formula & space group & case & measured & theory & result \\
\hline
2H-barium nickelate & - & -1% uniaxial strain along [0001] & - & r2SCAN & computed minimum direct band gap 1.721 eV \\
Al3 In1 P2 Sb2 & R3m & +1% (0001) biaxial strain & - & PBEsol & computed minimum direct band gap 0.381 eV \\
Al1 N5 Sc2 Y2 & R3m & +2% uniaxial deformation along [1$\bar{1}$00] & - & HSE06 & computed minimum direct band gap 2.005 eV; ΔE vs. the undeformed cell 4.036 meV per atom; longitudinal stress in uniaxial tension (+) or compression (−) 5.282 GPa \\
Mo1 O3 & P6$_3$ & -2.4% (10$\bar{1}$0) biaxial strain & Mo1 O3 (orthorhombic alpha-Mo1 O3, Pnma): smallest direct gap 3.2 eV (nanostructure, diffuse reflectance spectroscopy) & optB88-vdW & computed minimum direct band gap 2.485 eV \\
Mg1 Pb1 S3 Se1 Sn2 & Pm & - & - & HSE06 & computed minimum direct band gap 0.216 eV \\
rhombohedral Al$_4$C$_3$ & - & +2.4% uniaxial deformation along [11$\bar{2}$0] & - & LAK & computed minimum direct band gap 2.591 eV \\
K2 O4 Pb1 Zn1 & P2/m & in the K$_2$CdPbO$_4$ lattice & - & GW (G0W0@r2SCAN) & computed minimum direct band gap 2.229 eV \\
I3 Sc1 & R$\bar{3}$ & -3% (0001) biaxial strain & - & r2SCAN & computed minimum direct band gap 2.459 eV \\
tetragonal scheelite BiVO$_4$ & - & - & - & DD-r2SCANH & computed minimum direct band gap 3.603 eV \\
Ac2 O3 & P$\bar{3}$m1 & - & - & HSE06 & computed minimum direct band gap 5.246 eV \\
N2 Si1 Zn1 & R$\bar{3}$m & +1% uniaxial deformation along [11$\bar{2}$0] & - & DSH & computed minimum direct band gap 4.573 eV \\
Si7 Sn1 & R3m & -1% (0001) biaxial strain & - & MS0 & computed minimum direct band gap 1.155 eV \\
F3 Li3 Mo1 O3 & R3 & +2% (0001) biaxial strain, out-of-plane dimension fixed & - & HSE06 & computed minimum direct band gap 5.712 eV \\
B1 Li2 S4 Sc1 & I$\bar{4}$ & - & - & HSE12s+SOC & computed minimum direct band gap 3.896 eV \\
Ba3 Hf1 O9 Ti1 Zr1 & P3m1 & +2% (0001) biaxial strain, out-of-plane dimension fixed & - & vdW-DF2 & computed minimum direct band gap 2.437 eV \\
NiAs-type BaO & - & - & BaO (NaCl type, Fm-3m): smallest direct gap 3.98 eV (single crystal, 2 K, direct gap at X point) & WC & computed minimum direct band gap 2.402 eV \\
Ge1 Pd1 Ti1 & F$\bar{4}$3m & +1.5% (110) biaxial strain, out-of-plane dimension fixed & - & WC & computed minimum direct band gap 1.341 eV \\
α-SnS & Pnma & 3 GPa & SnS (orthorhombic, Pnma) at ambient pressure: smallest direct gap 1.3 eV & r2SCAN & computed minimum direct band gap 1.106 eV \\
Br3 Na1 Sn1 & Cmc2$_1$ & +1% (010) biaxial strain & - & LC-ωPBE & computed minimum direct band gap 7.581 eV \\
H6 Mg2 Ru1 & Fm$\bar{3}$m & - & - & GW (G0W0@PBE) & computed minimum direct band gap 4.290 eV \\
BeHg4Se5 & I-4 & +2% biaxial strain in the (001) plane & - & PBE0 & computed minimum direct band gap 1.083 eV \\
As2 Br1 I1 Zn4 & I$\bar{4}$ & +1.6% (100) biaxial strain, out-of-plane dimension fixed & - & DD-r2SCANH & computed minimum direct band gap 2.494 eV \\
Ge1 Li1 N1 O1 & R3m & - & - & r2SCANh & computed minimum direct band gap 3.826 eV \\
NaCdCl3 & Pm-3m & - & - & HSE06@PBE & computed minimum direct band gap 4.016 eV \\